Computed values

DFT-PBE gives a (10-10)-oriented surface of low quartz (silica) (7.2 Å thin film) a computed smallest valence-to-conduction band gap at the same k-point of 2.017 eV. Experiment gives bulk SiO2 (P42/mnm) an optical gap of 8.75 eV (single crystal, 290 K, optical absorption threshold).
DFT-PBE gives antiperovskite Na₃OCl an orientationally averaged effective hole mass (harmonic average) of 1.703 mₑ.